Simulation summary

When the (110) surface of NiSi2 (space group Fm-3m) (7.6 Å film) is calculated with r2SCAN, the DOS within ~0.2 eV of EF is 0.240 states/eV per atom.
We ran LDA on Al5GaNP2As3 (space group Cm) and found that its mixing energy relative to Ga6NP2As3 and Al6NP2As3 in the Cm structure is 29.05 meV per atom.
We ran PBE on the (0001) surface of GaAlO3 (space group R-3) (13.4 Å film) and found that its avg. NN distance rNN is 1.881 angstrom, its z_max − z_min of the slab's atomic positions is 11.46 angstrom and its shortest nearest-neighbor distance is 1.794 angstrom.
When monoclinic ordered In0.3Ga0.5Al0.2Sb (space group Pm, monoclinic) is calculated with r2SCAN (remark: doubtful: the gap is so narrow that the bands may be inverted), the conduction-band effective mass is 0.03 m_0.
When a (100)-oriented surface of monoclinic barium lanthanum chloride (BaLa2Cl8) (space group C2/m, monoclinic) (t_film = 12.6 Å) is calculated with PBEsol, the electron affinity χ is 3.47 eV.
When InGa2P2As (space group Imm2) is calculated with PBE, the bulk modulus K is 65 GPa.
When Bi incorporated on the Sn sublattice (BiSn) (next to 4 S and 2 Se) in orthorhombic ordered SnS1.5Se0.5 (space group Ima2, orthorhombic) (on 1 of 8 sublattice sites) is calculated with RPBE (remark: doubtful: it includes the strain energy of another functional's geometry), the ΔE_sub is 0.85 eV.
When the (111) surface of L12 Ag3Au (space group Pm-3m) (9.6 Å film) is calculated with PW91 (remark: doubtful: it includes the strain energy of another functional's geometry), the surface energy per unit area is 0.74 J/m^2.
We ran PBE on a (10-11)-oriented surface of ilmenite-type NaNbO3 (t_film = 4.5 Å) and found that its E_vac − E_VBM is 6.47 eV.
We ran PBE on H incorporated on the O sublattice (HO) (next to 1 Ge, 1 Si and 1 Sn) in orthorhombic ordered Sn0.25Ge0.25Si0.5O2 (space group Cmm2, orthorhombic) (H doping level: 6.25%) (remark: doubtful) and found that its net spin magnetic moment per cell is 0.112 μ_B and its maximum atom-resolved spin moment is 0.011 μ_B.
When monoclinic ordered GeSe0.5Te0.5 (space group Cm, monoclinic) is calculated with GLLB-SC, the computed energy band gap is 0.88 eV.
When a (11-20)-oriented surface of rhombohedral Cs2 F1 I1 (space group R-3m, rhombohedral) (t_film = 4.8 Å) is calculated with PBE, the surface energy per unit area is 0.04 J/m^2.
When the (001) surface of rock-salt TiN (space group Fm-3m) (14.9 Å film) is calculated with PBE, the avg. NN distance rNN is 2.090 angstrom, the z_max − z_min of the slab's atomic positions is 12.87 angstrom and the shortest nearest-neighbor distance is 2.002 angstrom.
Experiment gives bulk CaSe (Fm-3m) a smallest direct gap of 4.9 eV (at an unstated temperature). When the (001) surface of rock-salt CaSe (space group Fm-3m) (11.8 Å film) is calculated with HSE06@PBE, the computed minimum direct band gap is 3.366 eV.
We ran PBE+D3(BJ) on WMoSe3Te (space group Pmc21) and found that its formation energy per atom is -0.49 eV atom⁻¹.
When a (11-20)-oriented surface of trigonal ordered In0.5Ga0.5Bi (space group P3m1, trigonal) (t_film = 9.4 Å) is calculated with PBE+D3 (remark: doubtful: it includes the strain energy of another functional's geometry), the surface energy per unit area is 0.35 J/m^2.